First-principles data

formula; space group; experiment; theory; result
Ca2Pd4GeSb3; P-4m2; -; r2SCAN; "nearest neighbours (Pd–Sb) 2.59 Å; nearest neighbours (Pd–Ge) 2.62 Å; nearest neighbours (Ca–Sb) 3.38 Å"
C8H8BrNO2; P2_1; -; r²SCAN+rVV10; "nearest neighbours (H–N) 1.01 Å; nearest neighbours (C–H) 1.08 Å; nearest neighbours (C–O) 1.23 Å; nearest neighbours (C–N) 1.36 Å; nearest neighbours (C–C) 1.37 Å; nearest neighbours (C–Br) 1.90 Å"
CdS; I4/m; -; r²SCAN+rVV10; "mean Bader charge (Cd) 0.95 e; mean Bader charge (S) -0.95 e"
ZrFeGe2; Pbam; -; r2SCAN; "electrons per atom (filled shells, Zr 4d) 3.2; band centre from the Fermi level (filled shells, Zr 4d) -2.54 eV; electrons per atom (filled shells, Fe 3d) 6.8; band centre from the Fermi level (filled shells, Fe 3d) -2.66 eV; electrons per atom (filled shells, Ge 4s) 1.4; band centre from the Fermi level (filled shells, Ge 4s) -9.08 eV"
LaZn2Sb2; P-3m1; -; r²SCAN+rVV10; "quadrupole coupling size (Zn) 0.187 MHz; highest NQR line (Zn) 0.056 MHz; field gradient Vzz (Sb) -10.9 ×10²¹ V/m²; field gradient's asymmetry (Sb) 0.00; quadrupole coupling size (Sb) 143 MHz; highest NQR line (Sb) 43.0 MHz"
Ba4RhGa3; Pmm2; -; r2SCAN; "states at the Fermi level per eV per atom of its element (Ba 5d) 0.66; states at the Fermi level per eV per atom of its element (Rh 4d) 0.44; states at the Fermi level per eV per atom of its element (Ga 4s) 0.024; states at the Fermi level per eV per atom of its element (Ga 4p) 0.79"
BaSrMgIn; F-43m; -; r2SCAN; volume 37.2 Å³ per atom
Ti8PdZn3; P4/mmm; -; r2SCAN; volume 16.0 Å³ per atom
PdCu2Ag; P4/mmm; -; r2SCAN; "plasma frequency 7.07 eV; rms Fermi velocity 10.0 ×10⁵ m/s; resistivity times mean free path 10.2 ×10⁻¹⁶ Ω m²; lowest plasma frequency 6.79 eV; highest plasma frequency 7.59 eV; resistivity times mean free path along best axis 8.83 ×10⁻¹⁶ Ω m²"
CsKNpF6; P-31c; -; r²SCAN+U; site moments (Np) 2.58 μB
TiIrO4; Cmmm; -; r2SCAN; "mean Bader charge (Ti) 2.34 e; mean Bader charge (Ir) 1.88 e; mean Bader charge (O) -1.05 e"
Rb5LaMo4O16; P2/m; -; r2SCAN; distance to the next valence band 0.00 eV
K2SrP2O6; C2/m; -; r2SCAN; "electron mass (at 8° from the normal to the bc plane) 0.62 m_e; electron mass (along b) 0.70 m_e; electron mass (at 8° from c) 1.2 m_e"
C6H12Cl4N2O2Sn; P-1; -; r²SCAN+rVV10; "elastic constant (C45) -2.2 GPa; elastic constant (C46) 0.6 GPa; elastic constant (C56) 0.0 GPa"
CuWO4; P21/c; CuWO4 (triclinic cuproscheelite, P-1): bulk modulus 139 GPa (high-pressure powder x-ray diffraction); r2SCAN; "gap slope with pressure -28.7 meV/GPa; calculated gap slope with log volume 5.33 eV; calculated least direct gap slope with log volume 5.33 eV; log moment slope with log volume 0.34; hydrostatic bulk modulus 186 GPa"
TlAtO3; R3m; -; HSE06; "calculated least direct gap 2.46 eV; calculated band gap with spin-orbit coupling 1.31 eV; calculated least direct gap with spin-orbit coupling 1.31 eV"
La3Se2S; I4/mmm; -; r²SCAN+rVV10; "elastic constant (C11) 126 GPa; elastic constant (C12) 88.8 GPa; elastic constant (C13) 22.4 GPa; elastic constant (C33) 193 GPa; elastic constant (C44) 18.9 GPa; elastic constant (C66) 86.1 GPa"
CsZn2TlSb2; P-3m1; -; HSE06; calculated band gap 0.69 eV
Na5SiP3; P2_1/c; -; r2SCAN; "mean Bader charge (Na) 0.81 e; mean Bader charge (Si) 1.82 e; mean Bader charge (P) -1.96 e"
Ti3IrSe8; R-3m; -; r²SCAN+rVV10; "interband ε2 (3 eV) 8.6; interband ε2 (5 eV) 8.1"
CuAlTeS; Cc; -; r2SCAN; "mean Bader basin volume (Cu) 15.4 Å³; mean Bader basin volume (Al) 6.7 Å³; mean Bader basin volume (Te) 39.2 Å³; mean Bader basin volume (S) 28.5 Å³"
Sc5Zr5Sn6; Amm2; -; r2SCAN; "nearest neighbours (Sc–Sn) 2.87 Å; nearest neighbours (Zr–Sn) 2.89 Å; nearest neighbours (Sc–Sc) 2.94 Å"
CaCrPa2O8; Cmmm; -; r2SCAN; distance to the next valence band of its spin 0.00 eV
MoCoGa; I4mm; -; r2SCAN; "plasma frequency 4.42 eV; rms Fermi velocity 4.75 ×10⁵ m/s; resistivity times mean free path 12.9 ×10⁻¹⁶ Ω m²; lowest plasma frequency 3.31 eV; highest plasma frequency 4.88 eV; resistivity times mean free path along best axis 10.3 ×10⁻¹⁶ Ω m²"